Calculated properties

At the GW (G0W0@HSE06) level, Cd$_{2}$YPO$_{6}$ (R$\bar{3}$) shows a computed band gap of 4.20 eV.

At the DFT (LDA) level, MoAlNb$_{2}$ (P4/mmm) shows a computed band gap of 0.00 eV.

According to DFT-HSE06, NiRu$_{5}$ (P$\bar{6}$m2) (+3.6% uniaxial strain along [1-100], other dimensions held) has a computed band gap of 0.00 eV.

According to DFT-PBEsol, BaPdZnGa (R3m) has a computed band gap of 0.00 eV.

According to DD-RSH-CAM, Mg$_{2}$CaH$_{6}$ (P4/mmm) (+1.6% biaxial strain in the (110) plane) has a computed band gap of 4.62 eV.

At the DFT-HSE06 level, zinc-blende CdSe (-1.5% uniaxial strain along [111]) shows a computed band gap of 1.46 eV. Experimentally, unstrained CdSe (zincblende, F-43m) has a band gap of 1.7 eV (300 K).

At the TPSS level, InBr2I (P63/mmc) (on the lattice of GaBr2I) shows a computed band gap of 0.65 eV.

According to PBE0-1/3, Be$_{4}$MgS$_{2}$Se$_{3}$ (Imm2) has a computed band gap of 4.73 eV.

At the DFT-HSE06 level, Ca2ZnSnN (P4/mmm) (on the lattice of Ca2MgSnN) shows a computed band gap of 0.00 eV.

At the DFT-r2SCAN level, SnMoNb$_{6}$ (Pm$\bar{3}$) shows a computed band gap of 0.00 eV.

At the DFT-HSE06 level, RhAuO$_{2}$ (R$\bar{3}$m) (on the lattice of AuCoO2) shows a computed band gap of 1.67 eV.

At the WC level, chalcopyrite ZnGeP$_{2}$ (-1.5% biaxial strain in the (001) plane) shows a computed band gap of 1.05 eV. As measured, unstrained ZnGeP2 (chalcopyrite, I-42d) has a band gap of 2.2 eV (298 K).

At the mBJ level, GaAl3As3Sb (Pmm2) shows a computed band gap of 1.59 eV.

At the DFT-HSE06 level, GaCdAsSe (R3m) (on the lattice of CdInAsSe) shows a computed band gap of 0.32 eV.

At the DFT-HSE06 level, Al$_{3}$GaN$_{4}$ (P$\bar{4}$m2) (-2.4% biaxial strain in the (001) plane) shows a computed band gap of 4.33 eV. Measurements on Al0.75Ga0.25N (alloy, wurtzite, P63mc) find a band gap of 5.25 eV (film, 300 K, deep-UV photoluminescence).

At the HSE12 level, Bi$_{2}$HgInAs$_{2}$ (Pm) shows a computed band gap of 0.00 eV.

According to DFT-HSE06, Zn$_{5}$S$_{4}$Se (R3m) has a computed band gap of 2.66 eV.

At the DFT-HSE06 level, SnAu$_{4}$Zn$_{3}$ (Im$\bar{3}$m) shows a computed band gap of 0.00 eV.

At the DFT-HSE06 level, Ba4SbTe2Cl (I4/mmm) (on the lattice of Sr4SbTe2Cl) shows a computed band gap of 0.64 eV.

At the vdW-DF-cx level, LiLaTe2 (P3m1) shows a computed band gap of 1.60 eV.

According to RS-DDH, Sr2Sb2O2S3 (C2/m) has a computed band gap of 1.73 eV. Experimentally, Sr2Sb2O2S3 (P21/c) has a band gap of 2.44 eV (powder, diffuse reflectance).

At the DFT-PBEsol level, kesterite-type ZnCu$_{2}$GeS$_{4}$ (+3% biaxial strain in the (110) plane) shows a computed band gap of 0.40 eV. Experimentally, unstrained ZnCu2GeS4 (I-4) has a band gap of 2.25 eV (single crystal, spectroscopic ellipsometry at room temperature).

At the DFT-HSE06 level, Bi$_{2}$Ag$_{2}$S$_{3}$Se (C2) shows a computed band gap of 1.26 eV.

According to DFT-HSE06, orthorhombic Mo$_{2}$ZrO$_{8}$ (+2% uniaxial strain along [010], other dimensions held) has a computed band gap of 4.70 eV.

According to DFT-r2SCAN, Zr$_{2}$CaSrN$_{4}$ (P4mm) (on the lattice of SrCaTi2N4) has a computed band gap of 1.54 eV.

According to DFT-PBEsol, delafossite InCuO$_{2}$ (R$\bar{3}$m) (+1.2% shear strain between [11-20] and [1-100]) has a computed band gap of 0.37 eV.

According to GAM, GaB$_{3}$P$_{4}$ (Cm) has a computed band gap of 0.64 eV.

According to r²SCAN+D3(BJ)-ATM, LuYO$_{3}$ (Pnma) (+3% biaxial strain in the (001) plane) has a computed band gap of 4.80 eV.

According to AM05, AlNiCrTi (F$\bar{4}$3m) (+1.2% uniaxial strain along [001]) has a computed band gap of 0.00 eV.

According to rSCAN, NbZnF$_{6}$ (P312) (at 15 GPa) has a computed band gap of 0.00 eV.

According to DFT-HSE06, SiO$_{2}$ (P2$_{1}$) (at 16 GPa) has a computed band gap of 7.92 eV. Experimentally, SiO2 (quartz, P3121) at ambient pressure has a band gap of 9.0 eV (approximate).

At the DFT-HSE06 level, TiLi$_{2}$N$_{2}$ (P$\bar{3}$m1) (on the lattice of Li2HfN2) shows a computed band gap of 2.03 eV.